Computed values

1. monoclinic InMgSe2I [P2/m]: DFT (PBEsol) average volume per atom 28 Å³ per atom
2. hexagonal MoMnC2 [P6_3/mmc], P = 3 GPa: DFT (PBEsol) average volume per atom 9 Å³ per atom
3. rhombohedral AgLiF3 [R3c]: PET-MAD-S 1.6 (machine-learned potential) average volume per atom 12 Å³ per atom
4. tetragonal CuNiIr2 [I4/mmm]: DFT (PBE) average volume per atom 13 Å³ per atom
5. cubic TiNF [F-43m]: DFT (PBE) average volume per atom 10 Å³ per atom
6. CdZn3S3Se [Pm], +0.5% biaxial strain in the (001) plane: Stillinger-Weber (force field) average volume per atom 22 Å³ per atom
7. monoclinic SiGe5N8 [Cc]: DFT (r2SCAN) average volume per atom 12 Å³ per atom
8. HfSn3O8 [I-42m], at 7.5 GPa: DFT (r2SCAN) average volume per atom 11 Å³ per atom
9. MgZn3O4 [Amm2], -3% uniaxial strain along [010]: WC average volume per atom 12 Å³ per atom
10. monoclinic NiCo2PtB4 [Pm], (100) plane strained biaxially by -1%: DFT (PBEsol) average volume per atom 8 Å³ per atom
11. CoAuIn2Al2 [R-3m]: DFT (r2SCAN) average volume per atom 19 Å³ per atom
12. orthorhombic PdPt [Imma]: DFT (r2SCAN) average volume per atom 15 Å³ per atom
13. Na2H8AsPO10 [Pm], at 6 GPa: MACE-MPA-0 (machine-learned potential) average volume per atom 9 Å³ per atom
14. orthorhombic W2HfTaN4 [Pmm2], Pmm2 ordering, 44% unlike pairs: DFT (PBEsol) average volume per atom 11 Å³ per atom
15. zincblende ZnTe, (001) plane strained biaxially by +2.4%: DFT (LDA) average volume per atom 27 Å³ per atom; vs experiment: unstrained ZnTe (F-43m): volume 28.22 Å³/atom (diffraction)
16. tetragonal Al2SrTe4 [I422]: PET-OMat-S (machine-learned potential) average volume per atom 34 Å³ per atom
17. tetragonal GeBiSbS4 [I-4m2]: DFT (PBE) average volume per atom 24 Å³ per atom
18. NbW2Mo3 [C2/m]: DFT (PBEsol) average volume per atom 16 Å³ per atom
19. monoclinic GeSi3C3Sn [Cm], uniaxial strain ∥ [100]: +2%: DFT (PBEsol) average volume per atom 14 Å³ per atom
20. orthorhombic WTiSiGe [Pmm2]: PET-OMAD-S (machine-learned potential) average volume per atom 15 Å³ per atom
21. cubic Y3BePS4 [P-43m], (001) plane strained biaxially by -4.5%: PET-MAD-S 1.6 (machine-learned potential) average volume per atom 22 Å³ per atom
22. orthorhombic Cd3Mg2O5 [Imm2]: DFT (LDA) average volume per atom 14 Å³ per atom
23. MnHg3 [P4/mmm]: DFT (PBEsol) average volume per atom 20 Å³ per atom
24. In3PSb2 [Imm2], -0.75% uniaxial strain along [100]: revPBE+D3 average volume per atom 32 Å³ per atom
25. trigonal Ru3WN4 [P-3m1]: DFT (LDA) average volume per atom 10 Å³ per atom
26. monoclinic TiWZr2Si4 [Pm]: DFT (LDA) average volume per atom 15 Å³ per atom
27. hexagonal ZrTe2 [P6_3/mmc]: DFT (LDA) average volume per atom 29 Å³ per atom
28. orthorhombic GeS, (100) plane strained biaxially by +2.4%: rev-vdW-DF2 average volume per atom 22 Å³ per atom; vs experiment: unstrained GeS (Pnma): volume 20.54 Å³/atom (diffraction)
29. cubic Cu3Ni [Fm-3m]: DFT (LDA) average volume per atom 11 Å³ per atom
30. TiAlCu2 [P4mm]: DFT (PBEsol) average volume per atom 13 Å³ per atom; vs experiment: TiAlCu2 (Fm-3m): volume 13.66 Å³/atom (diffraction)
31. monoclinic Ti3WO8 [C2/m], (001) plane strained biaxially by +2%: PET-OMat-S (machine-learned potential) average volume per atom 11 Å³ per atom
32. monoclinic TiZr2HfO8 [Cm]: DFT (PBEsol) average volume per atom 13 Å³ per atom